hybrid DFT (HSE06) run on SrTiO3(011) surface in Imma, terminated by SrO (out of SrO2), with O beneath, from the bulk band edges finished: valence band maximum below the vacuum level = 5.84 eV [observed: SrTiO3 (cubic perovskite, Pm-3m): ionisation energy = 7.5 eV ((001) face, photoelectron spectroscopy)]
hybrid DFT (HSE06) run on Nb2O2F3 in C2/c, (001) surface, ending in F over O, from the bulk band edges finished: valence band maximum below the vacuum level = 4.44 eV